When Zn4Se3Te (space group P3m1) is calculated with DFT-PBEsol, the volume is 23.7 Å³ per atom. When monoclinic tungsten diphosphide (WP2) (space group C2/m, no. 12) (-2.25% [100] uniaxial strain) is calculated with PET-OMat-S (machine-learned potential), the volume is 14.7 Å³ per atom. Measurements on unstrained WP2 (C2/m) find a volume of 14.60 Å³/atom (diffraction).